Calculated properties

compound; space group; system; theory; remark; result; experiment
Pd6Sc2B; #225; -; HSE; -; calculated VBM–CBM gap 0.00 eV; -
ordered In0.625Ga0.375P0.5As0.5; #8; biaxially strained by +1.5% in the (010) plane; HSE; -; "lattice parameter a 13.79 Å; b lattice parameter 8.141 Å; unit cell dimension c 10.02 Å; density ρ 4.911 g/cm³; mean NN distance 2.490 Å; min. Ga–1NN distance 2.404 Å"; -
ordered Ag5Te2Se0.5S0.5; #5; under 1.5 GPa; r²SCAN; -; mean density of states in a window of roughly ±0.4 eV centred on EF 0.361 states/eV per atom; -
Bi2MnPb3O9; #164; lattice fixed to that of Ba3MnBi2O9; HSE; -; net magnetic moment μ 0.22 μB/atom; -
ordered Ga0.2Al0.8P0.2As0.8; #160; -; GGA-PBEsol; -; calculated minimum direct band gap 1.340 eV; -
C12H4N4S3; #33; under 1.5 GPa; rVV10; -; V/N 11.3 Å³ per atom; C12H4N4S3 (Pna21) at ambient pressure: volume 12.41 Å³/atom (173 K, diffraction)
C13H12N2O2; #2; under 3 GPa; HSE06+D3(BJ); without LO-TO splitting; highest-frequency Γ mode without LO–TO splitting 3272 cm⁻¹; -
NiPt4Fe5; #123; -; EAM (force field); -; K0 194 GPa; -